First-principles data

Formula & Symmetry & System & Method & Remark & Ionization potential (IP) [eV] & experiment \\
\hline
BiSbSe$_3$ & Pmn2$_1$ & atomically thin sheet, 1-layer-thick film & rVV10 & doubtful & 5.48 & - \\
InSb$_3$S$_6$ & Cmc2$_1$ & atomically thin sheet, 2 layers thick & DFT (LDA) & - & 6.02 & - \\
barium copper sulfur fluoride(100) surface & P4/nmm & slab thickness = 16.1 Å & DFT-HSE06 & - & 3.98 & - \\
InGa2As2Sb & Imm2 & (100) surface, 6.3 Å film & DFT-PBEsol & - & 4.79 & - \\
YTlSeTe(11-20) surface & P-6m2 & slab thickness = 6.3 Å & DFT-HSE06 & - & 4.70 & - \\
BaZn$_2$Sb$_2$ (barium zinc antimonide) & P-3m1 & (10-11) surface, slab thickness = 10.5 Å & DFT (LDA) & - & 3.86 & - \\
NaCd4P3 & R-3m & (11-20) surface, 6.5 Å film & DFT-HSE06 & - & 4.97 & - \\
fluorite ceria(111) surface & - & slab thickness = 9.3 Å & DFT-r2SCAN & - & 6.55 & CeO2 (Fm-3m): ionisation energy = 7.7 eV (film, (111) face, photoelectron spectroscopy) \\
SnSSe & - & atomically thin sheet & HSE12 & - & 6.92 & - \\
InSiTe3 & P-31m & sheet, 2 layers & GAM & - & 5.04 & - \\
orthorhombic LuAP(001) surface & - & slab thickness = 7.6 Å & DFT-PBEsol & - & 6.20 & - \\
FeHgO (iron mercury oxide) & C2/m & (100) surface, slab thickness = 4.3 Å & DFT-HSE06 & doubtful & 5.17 & - \\
BaCaGe (barium calcium germanide) & Pnma & (100) surface, slab thickness = 17.0 Å & WC & - & 3.00 & - \\
In3Te2 & R-3m & (11-20) surface, 4.3 Å film & HISS & - & 5.09 & - \\
AlBAs$_2$(11-20) surface & R3m & slab thickness = 7.3 Å & optB88-vdW & - & 5.33 & - \\
ScSiSe$_3$ & R-3 & atomically thin sheet, 4 layers thick & HSE06+D3(BJ) & - & 6.69 & - \\
ordered Hf$_{0.75}$Ti$_{0.25}$S$_2$ & R-3m & atomically thin sheet, 3 layers thick & rVV10 & - & 6.39 & - \\
MgMn$_2$O$_8$ (magnesium manganese oxide) & P-3m1 & atomically thin sheet, 3 layers thick & r²SCAN+rVV10 & - & 8.73 & - \\
Bi$_2$InS$_4$I(010) surface & C2/m & slab thickness = 7.9 Å & DFT-r2SCAN & - & 6.37 & - \\
Pb$_3$S$_2$Se(001) surface & Immm & slab thickness = 12.7 Å & r²SCAN+SOC & - & 4.69 & - \\
SrPdTe (strontium palladium telluride) & P-6m2 & (11-20) surface, slab thickness = 4.6 Å & sX-LDA & doubtful: this k-mesh is coarse for a metal & 4.58 & - \\
Cs$_2$Cd$_2$SPo$_2$(010) surface & C2/m & slab thickness = 7.1 Å & DFT-PBEsol & - & 4.32 & - \\
Ba$_2$PN$_3$(110) surface & Cmcm & slab thickness = 10.9 Å & DFT-PBEsol & - & 2.50 & - \\
Sr$_2$TiO$_3$F$_2$(100) surface & P4/nmm & slab thickness = 3.8 Å & DFT-PBEsol & - & 6.19 & - \\